DFT results

Compound & System & Theory & Remark & top zone-centre optical mode [cm⁻¹] & lab value \\
\hline
ilmenite-type NiTiO3 & ε_[1-100] = +1.5%, uniaxial & hybrid DFT (HSE06) & not the ground state; without LO-TO splitting & 718 & unstrained NiTiO3 (R-3): highest zone-centre phonon 705 cm⁻¹ (powder, Raman spectroscopy) \\